At the WC level, hexagonal magnesium diboride (shear strain of +3% between the [1-100] and [11-20] directions) (remark: without LO-TO splitting) shows an ω_max(Γ) of 680 cm^-1. At the PBEsol level, YFe2GeSi (space group I4mm, #107) (under biaxial strain of +0.75% in the (001) plane) shows a D(E) averaged from about 0.2 eV below to about 0.2 eV above EF of 0.947 states/eV per atom, a largest on-site spin moment of 0.000 μ_B, a total energy per atom referenced to zero strain of 0.883 meV per atom and an avg. in-plane stress (+ = tension) of 1.471 GPa. According to vdW-DF-cx, PtNiS4 (space group P2/m, #10) (remark: doubtful: it relaxed to a cell whose proportions differ from the given one's by over 8%) has a D(E) averaged from about 0.2 eV below to about 0.2 eV above EF of 0.384 states/eV per atom. According to r2SCAN+SOC, TiZrW2Si2 (space group I4mm, #107) has an enthalpy of formation of -0.5 eV atom⁻¹. At the SevenNet-0 (machine-learned potential) level, NiZnAl4 (space group I41/amd) (remark: without LO-TO splitting) shows an ω_max(Γ) of 338 cm^-1. At the PBEsol level, CsTlIn2Br4 (space group P2/m, #10) shows a lowest optical phonon frequency at Γ (imaginary shown as negative) of -32.10 cm^-1, a mean electronic dielectric constant ε∞ of 4.764 and a zero-frequency electronic refractive index (directional average) of 2.183. According to PBEsol, CrFe4Pt (space group F-43m, #216) (remark: doubtful) has an enthalpy of formation of 0.0 eV atom⁻¹. At the r2SCAN level, TiAu2Cd (space group Fm-3m, #225) shows a D(E) averaged from about 0.2 eV below to about 0.2 eV above EF of 0.561 states/eV per atom, a Fermi velocity averaged over the Fermi surface of 4.938 10⁵ m/s, a G_VRH of 30.46 GPa, an isotropic Young's modulus in the Voigt–Reuss–Hill (VRH) scheme of 85.23 GPa, an elastic stiffness coefficient c11 of 149.7 GPa and an elastic stiffness coefficient c12 of 135.8 GPa. At the LDA level, Zr3N4 (zirconium(IV) nitride) (space group R-3m, #166) (under biaxial strain of -1.6% in the (0001) plane) shows a total energy per atom referenced to zero strain of 9.110 meV per atom and an avg. in-plane stress (+ = tension) of -7.881 GPa. According to PBEsol, Zn2Hg2SSe2Te (space group Pmm2, #25) has a bulk elastic modulus of 56 GPa. According to r2SCAN+D3(BJ), HgGa4P4Se (space group R3m) (-0.75% biaxial strain in the (0001) plane) has a calculated Eg (direct) of 1.260 eV. At the r2SCAN level, MnPd2 (space group C2/m, #12) (remark: not the ground state) shows a length of lattice vector a of 8.452 angstrom, a lattice parameter b of 4.005 angstrom, a cell length c of 5.460 angstrom, a D_calc of 9.889 g/cc, an average nearest-neighbor distance of 2.684 angstrom and a conventional unit cell angle β of 103.3 °. At the PET-MAD-S 1.6 (machine-learned potential) level, LiHg2TlSe2S2 (space group C2) shows an enthalpy of formation of -0.5 eV atom⁻¹. According to r2SCAN, Hg2Zn2SeTe3 (space group P-4m2, #115) (remark: without LO-TO splitting) has an ω_max(Γ) of 188 cm^-1. At the M08-SO level, wurtzite zinc telluride (shear strain of +2.25% between the [1-100] and [11-20] directions) shows a calculated bandgap energy of 3.7 eV. Experimentally, ZnTe (P63mc) has a band gap of 2.3 eV (nanostructure, micro-photoluminescence of single nanowires at room temperature). According to CAM-B3LYP, RbScO2 (space group P63/mmc, #194) (-2% [1-100] uniaxial strain) has a volume of 15 A^3/atom. As measured, unstrained RbScO2 (P63/mmc) has a volume of 14.63 Å³/atom (diffraction). At the r2SCAN level, Pd4Se (space group P-421c, #114) (under biaxial strain of -3% in the (001) plane) shows a volume of 16 A^3/atom. At the r2SCAN level, YNiHgGe2 (space group I-4m2, #119) (under biaxial strain of +2.25% in the (001) plane, other dimensions fixed) shows an average nearest-neighbor distance of 2.662 angstrom, a minimum distance from Hg to its nearest neighbors of 2.586 angstrom and a longest center-to-vertex distance in the Hg coordination polyhedron of 2.586 angstrom. At the PET-OMAD-S (machine-learned potential) level, TiIr2Cu (space group P4/mmm) shows a bulk elastic modulus of 239 GPa. According to r2SCAN, Mg2HgZnTe4 (space group R3m, #160) has a volume of 33 A^3/atom. At the PET-OMat-S (machine-learned potential) level, LiMgHgP (space group F-43m, #216) (remark: without LO-TO splitting) shows an ω_max(Γ) of 237 cm^-1. At the PBEsol level, LaZrSi (space group P4/nmm) shows an unscreened plasma energy averaged over polarisation directions of 2.927 eV, an unscreened plasma energy in the basal plane of 3.158 eV, a c-axis Drude plasma frequency of 2.398 eV, a product of resistivity and electron mean free path, averaged over directions of 15.01 10⁻¹⁶ Ω m², a ρ0λ within the basal plane of 12.86 10⁻¹⁶ Ω m² and a bulk resistivity × MFP, c direction of 22.54 10⁻¹⁶ Ω m². At the r2SCAN level, GaAg3 (space group P-6m2, #187) shows a 300 K lattice-scattering resistivity in the basal plane of 7.129 micro-ohm cm, a phonon-limited electrical resistivity ρc at 300 K of 5.495 micro-ohm cm, an EPC constant λ of 0.353 and an electron mean free path at 300 K of 19.64 nm. At the r2SCAN level, Ba3S2Te (space group P-3m1, #164) shows a calculated Eg (direct) of 2.217 eV. At the PET-OMat-S (machine-learned potential) level, Hg3CdSe4 (space group R3m) (remark: without LO-TO splitting) shows an ω_max(Γ) of 170 cm^-1. At the r2SCAN level, CuHg2As2O8 (space group P-1, #2) shows a max. Γ phonon freq. (computed cell) of 829.8 cm^-1 and a largest on-site spin moment of 0.683 μ_B. According to r2SCAN+D3(BJ), gamma-indium monoselenide has a volume of 30 A^3/atom. At the PET-OMat-S (machine-learned potential) level, FePt2In (space group P4/mmm) (remark: not the ground state) shows a G_VRH of 36.58 GPa, an isotropic Young's modulus in the Voigt–Reuss–Hill (VRH) scheme of 102.1 GPa, an elastic stiffness coefficient c11 of 191.8 GPa, an elastic stiffness coefficient c12 of 146.2 GPa, an elastic stiffness coefficient c13 of 150.8 GPa and an elastic stiffness coefficient c33 of 198.1 GPa. According to PET-OMat-S+D3(BJ) (machine-learned potential), delta-GaSe (space group P63mc) (+1% uniaxial strain along [1-100]) has a lowest optical phonon frequency at Γ (imaginary shown as negative) of 12.40 cm^-1. At the LDA level, MgS (space group P42/mnm) shows a mean electronic dielectric constant ε∞ of 3.994, a zero-frequency electronic refractive index (directional average) of 1.998 and a refractive index difference ne − no of -0.005. In the lab, MgS (Fm-3m) shows a refractive index of 2.271 (at 589 nm, 298 K). In the lab, MgS (rock-salt, Fm-3m) shows an electronic permittivity of 5.11. At the r2SCAN+D3(BJ) level, Zr4P2Se3S (space group Pm, #6) shows a minimum distance from P to its nearest neighbors of 2.629 angstrom and a longest center-to-vertex distance in the P coordination polyhedron of 2.649 angstrom. At the LDA level, Cr3Si (trichromium silicide) (space group Fm-3m, #225) (+0.8% [001] uniaxial strain) (remark: doubtful: the run may have ended in a false, metastable or unconverged electronic or spin state) shows a D(E) averaged from about 0.2 eV below to about 0.2 eV above EF of 1.062 states/eV per atom, a Fermi velocity averaged over the Fermi surface of 2.721 10⁵ m/s and a largest on-site spin moment of 0.000 μ_B.